Calculations on Ca4O3F2 [C2/m, #12] with HSE06 hybrid DFT yield a unit-cell edge length a of 11.40 angstrom, a b-axis lattice constant of 3.375 angstrom and a lattice parameter c of 8.607 angstrom.

With r2SCAN meta-GGA, we obtain for Zr3Ni4Si2 [P31m, #157] a unit-cell edge length a of 6.327 angstrom and a lattice parameter c of 3.824 angstrom.

With HSE06 hybrid DFT, we obtain for Ba2CdAsBi [Cmc2_1, #36] a unit-cell edge length a of 4.782 angstrom, a b-axis lattice constant of 17.75 angstrom, a lattice parameter c of 8.553 angstrom, a mass density of 6.137 g/cm3, an average nearest-neighbour interatomic distance of 3.037 angstrom and a shortest interatomic distance d_min of 2.801 angstrom.

With r2SCAN meta-GGA, we obtain for PtSe [P4_2/m, #84] a unit-cell edge length a of 6.763 angstrom and a lattice parameter c of 6.949 angstrom.

With HSE06 hybrid DFT, we obtain for P substituting for O (next to 1 Ga and 2 Ge) in alpha-Ga4GeO8 [C2/m] (1 in 24) a unit-cell edge length a of 12.19 angstrom, a b-axis lattice constant of 3.033 angstrom, a lattice parameter c of 9.605 angstrom, a mean dopant–neighbour distance over the 3 closest atoms of 2.282 angstrom and a ΔV_atom/V_atom of 2.381 %.

Calculations on L12 Pt3Al with r2SCAN meta-GGA yield a unit-cell edge length a of 3.889 angstrom. In the lab, it shows a = 3.877 Å (L1_2).

With r2SCAN meta-GGA, we obtain for the point defect Ga_Co in a sheet of CoPtSe4 (sublattice concentration 1/6) a unit-cell edge length a of 3.549 angstrom, a b-axis lattice constant of 6.122 angstrom, a thickness d from the bottommost to the topmost atom of 2.893 angstrom, a mean dopant–neighbour distance over the 6 closest atoms of 2.592 angstrom and a per-atom area change ΔA/A0 of 1.422 %.

With HSE06 hybrid DFT, we obtain for Mg7ZnO8 [P4/mmm] a unit-cell edge length a of 4.211 angstrom and a lattice parameter c of 8.426 angstrom.

With r2SCAN meta-GGA, we obtain for the point defect As_S in Ag2CdSnS2Se2 [Fmm2, #42] (sublattice concentration 1/8) a unit-cell edge length a of 8.239 angstrom, a b-axis lattice constant of 8.363 angstrom, a lattice parameter c of 12.23 angstrom, a mean dopant–neighbour distance over the 4 closest atoms of 2.568 angstrom and a ΔV_atom/V_atom of 0.424 %.

With DFT (PBEsol), we obtain for the point defect Cr_V in B2 VRu [Pm-3m, #221] (12.5% Cr doping) a unit-cell edge length a of 2.970 angstrom, a mean dopant–neighbour distance over the 8 closest atoms of 2.587 angstrom and a ΔV_atom/V_atom of -0.043 %.

With r2SCAN meta-GGA, we obtain for La2BiO2 [I4/mmm] a unit-cell edge length a of 4.078 angstrom and a lattice parameter c of 14.24 angstrom. Experimentally, La2BiO2 (I4/mmm) has a = 4.084 Å (powder).

With r2SCAN meta-GGA, we obtain for the point defect Al_Ga (site 1 of 3) in Zr3Ga5 [Cmcm, #63] (sublattice concentration 1/20) a unit-cell edge length a of 8.856 angstrom, a b-axis lattice constant of 7.104 angstrom, a lattice parameter c of 9.028 angstrom, a mean dopant–neighbour distance over the 11 closest atoms of 2.844 angstrom and a ΔV_atom/V_atom of 0.068 %.

Calculations on BaNb4O6 [Cmmm, #65] with r2SCAN meta-GGA yield a unit-cell edge length a of 5.928 angstrom, a b-axis lattice constant of 5.929 angstrom and a lattice parameter c of 8.216 angstrom.

With r2SCAN meta-GGA, we obtain for Hg2Zn5Te7 [Cm, #8] a unit-cell edge length a of 14.62 angstrom, a b-axis lattice constant of 4.405 angstrom, a lattice parameter c of 13.27 angstrom and a conventional-cell β of 95.86 °.

With r2SCAN meta-GGA, we obtain for Ca3Cu3P2Sb [P-62m] a unit-cell edge length a of 6.815 angstrom, a lattice parameter c of 4.224 angstrom, a mass density of 4.834 g/cm3, an average nearest-neighbour interatomic distance of 2.692 angstrom and an average distance d_avg from P to the 9 nearest atoms of 2.791 angstrom.

Calculations on the point defect Re_Co in TaCo2 [Fd-3m, #227] (sublattice concentration 1/16) with DFT (PBEsol) yield a unit-cell edge length a of 6.689 angstrom, a mean dopant–neighbour distance over the 6 closest atoms of 2.395 angstrom and a ΔV_atom/V_atom of 2.065 %.

Calculations on Sc3Ni2Ga [P4/mmm, #123] with r2SCAN meta-GGA yield a unit-cell edge length a of 3.201 angstrom and a lattice parameter c of 9.736 angstrom.

Calculations on As substituting for Se (3-fold site) in KCuZrSe3 [Cmcm] (1 in 18) with r2SCAN meta-GGA yield a unit-cell edge length a of 3.875 angstrom, a b-axis lattice constant of 14.80 angstrom, a lattice parameter c of 10.22 angstrom, a mean dopant–neighbour distance over the 3 closest atoms of 2.551 angstrom and a ΔV_atom/V_atom of 0.239 %.

With r2SCAN meta-GGA, we obtain for the point defect Se_I (site 2 of 2) in a sheet of Bi2STeI2 (sublattice concentration 1/12) a unit-cell edge length a of 4.270 angstrom, a b-axis lattice constant of 7.509 angstrom, a thickness d from the bottommost to the topmost atom of 4.089 angstrom, a mean dopant–neighbour distance over the 3 closest atoms of 2.871 angstrom and a per-atom area change ΔA/A0 of -1.210 %.

With r2SCAN meta-GGA, we obtain for the point defect Cu_Sn in chalcopyrite zinc tin arsenide (sublattice concentration 1/10) a unit-cell edge length a of 5.823 angstrom, a lattice parameter c of 11.68 angstrom, a mean dopant–neighbour distance over the 4 closest atoms of 2.372 angstrom and a ΔV_atom/V_atom of -2.034 %.

Calculations on Zr5AlSb3 [P6_3/mcm, #193] with r2SCAN meta-GGA yield a unit-cell edge length a of 8.686 angstrom and a lattice parameter c of 5.847 angstrom.

With r2SCAN meta-GGA, we obtain for Cd substituting for Au in antiperovskite Rb3AuO [Pm-3m] (1 in 7) a unit-cell edge length a of 5.525 angstrom, a mean dopant–neighbour distance over the 12 closest atoms of 4.067 angstrom and a ΔV_atom/V_atom of 0.901 %.

With r2SCAN meta-GGA, we obtain for TaNbN [P-3m1, #164] a unit-cell edge length a of 3.098 angstrom, a lattice parameter c of 9.749 angstrom, a mass density of 11.80 g/cm3, an average nearest-neighbour interatomic distance of 2.173 angstrom and a shortest interatomic distance d_min of 2.173 angstrom.

Calculations on the point defect P_As in YPdAs [P4/nmm, #129] (sublattice concentration 1/8) with r2SCAN meta-GGA yield a unit-cell edge length a of 4.112 angstrom, a lattice parameter c of 6.939 angstrom, a mean dopant–neighbour distance over the 9 closest atoms of 2.818 angstrom and a ΔV_atom/V_atom of -0.764 %.

With r2SCAN meta-GGA, we obtain for ordered PbS0.5Se0.25Te0.25 [Pmm2, #25] a unit-cell edge length a of 4.344 angstrom, a b-axis lattice constant of 6.202 angstrom and a lattice parameter c of 8.827 angstrom.

With DFT (PBEsol), we obtain for the point defect Au_Pt (site 2 of 5) in V3FePt12 [P4/mmm, #123] (8.33% Au doping) a unit-cell edge length a of 3.879 angstrom, a lattice parameter c of 15.50 angstrom, a mean dopant–neighbour distance over the 12 closest atoms of 2.765 angstrom and a ΔV_atom/V_atom of 0.885 %.

Calculations on Ni5B3 [Fmmm, #69] with r2SCAN meta-GGA yield a unit-cell edge length a of 7.291 angstrom, a b-axis lattice constant of 7.293 angstrom and a lattice parameter c of 10.15 angstrom.

Calculations on the point defect Re_Co in Mn2CoAl [F-43m, #216] (sublattice concentration 1/8) with r2SCAN meta-GGA (remark: doubtful) yield a unit-cell edge length a of 5.929 angstrom, a mean dopant–neighbour distance over the 8 closest atoms of 2.632 angstrom and a ΔV_atom/V_atom of 1.135 %.

With r2SCAN meta-GGA, we obtain for Pt substituting for Pd (site 1 of 3) in Pd3Ni5Ge4 [Pm] (1 in 6) a unit-cell edge length a of 5.079 angstrom, a b-axis lattice constant of 3.686 angstrom, a lattice parameter c of 8.354 angstrom, a mean dopant–neighbour distance over the 13 closest atoms of 2.795 angstrom and a ΔV_atom/V_atom of 0.005 %.

With r2SCAN meta-GGA, we obtain for the point defect Hg_Zn in zinc telluride (ZnTe) [P6_422, #181] (sublattice concentration 1/12) a unit-cell edge length a of 4.319 angstrom, a lattice parameter c of 9.771 angstrom, a mean dopant–neighbour distance over the 4 closest atoms of 2.843 angstrom and a ΔV_atom/V_atom of 1.788 %.

Calculations on KOsOCl4 [P-1, #2] with r2SCAN+D3(BJ) yield a unit-cell edge length a of 3.706 angstrom, a b-axis lattice constant of 6.342 angstrom, a lattice parameter c of 7.224 angstrom, a mass density of 4.170 g/cm3, an average nearest-neighbour interatomic distance of 2.316 angstrom and an average distance d_avg from Os to the 2 nearest atoms of 1.853 angstrom.

With r2SCAN meta-GGA, we obtain for Nb2CN [P-6m2] a unit-cell edge length a of 3.037 angstrom, a lattice parameter c of 10.95 angstrom, a mass density of 8.047 g/cm3, an average nearest-neighbour interatomic distance of 2.196 angstrom and a shortest interatomic distance d_min of 2.178 angstrom.